DFT results

Q: What does DFT-LDA give for Zn2GeS3 [P3m1]?
A: The cell volume per atom is 21 Å³ per atom.

Measurements on unstrained Na2Se (Fm-3m) find a volume of 26.31 Å³/atom (diffraction).
Task: estimate the GGA-PBE result for antifluorite Na2Se [Fm-3m] (+1% uniaxial strain along [001]).
Answer: cell volume per atom 27 Å³ per atom

Q: What does GGA-PBE give for WTaO4 [Cmmm]?
A: The cell volume per atom is 12 Å³ per atom.

Q: What does DFT-LDA give for VTiNb2O8 [Cm] (+0.75% [001] uniaxial strain)?
A: The cell volume per atom is 12 Å³ per atom.

When AuBe (P213) is measured, the volume is 12.71 Å³/atom (diffraction).
Q: What does GGA-PBEsol give for AuBe [R-3m]?
A: The cell volume per atom is 13 Å³ per atom.

Task: estimate the AM05 result for Na3VAs2Cl2 [Fmm2] (at 2 GPa).
Answer: cell volume per atom 23 Å³ per atom

As measured, HfN (Fm-3m) has a volume of 11.53 Å³/atom (diffraction).
Q: What does AM05 give for delta-hafnium nitride?
A: The cell volume per atom is 11 Å³ per atom.

Q: What does GGA-PBEsol give for Sn3CuAu2 [P63/mcm] (ε_biax = +3% in the (0001) plane)?
A: The cell volume per atom is 22 Å³ per atom.